Computed values

Formula	Space group	experiment	Method	Atomic volume [Å³/atom]
FeB-type YNi	Pnma	volume 20.34 Å³/atom (diffraction)	DFT (r2SCAN)	20
Cs2CdPbBr6	P4/mmm	-	DFT-PBEsol	37
SnSSe	P3m1	-	DFT (LDA)	23
Y2PtPdBi2	R3m	-	PET-MAD-S 1.6 (machine-learned potential)	25
tetragonal SiS2	I-42d	volume 21.34 Å³/atom (diffraction)	DFT (r2SCAN)	22
BaSrCa8	P4/m	-	DFT-PBEsol	43
Al5P4As	R3m	-	DFT-PBE	21
SnC2Si5	Cm	-	DFT (LDA)	15
In2AlGaAs3Sb	Pmm2	-	DFT (LDA)	26
V2CrFe	P4/mmm	-	SevenNet-l3i5 (machine-learned potential)	12
Sr6GaBiO2	P4/mmm	-	DFT (r2SCAN)	27
TaNb3S8	Cmmm	-	DFT-PBEsol	20
GaSe	P63/mmc	GaSe (P-6m2): volume 24.14 Å³/atom (diffraction)	MACE-MPA-0 (machine-learned potential)	22
Ca3Ag3AsP2	P-62m	-	r²SCAN+D3(BJ)	20
MgZnTe2	Cm	-	PET-OMat-S (machine-learned potential)	32
Pt4NiPdSi3	Pm	-	PET-OMat-S (machine-learned potential)	14
LaYO3	P3m1	-	MACE-MPA-0 (machine-learned potential)	15
SnPbSi2Ge4	Cm	-	DFT (r2SCAN)	25
monoclinic GaTe	C2/m	volume 29.94 Å³/atom (diffraction)	PBE+D3(BJ)	30
Pb2STe	Cm	-	PET-MAD-S 1.6 (machine-learned potential)	31
SnSi5	Imm2	-	DFT (r2SCAN)	22
CuAl2S4	R3m	-	vdW-DF-cx	19
YZnPO	R-3m	-	MACE-MPA-0 (machine-learned potential)	17
Ti2TaVSi8	C222	-	DFT-PBEsol	14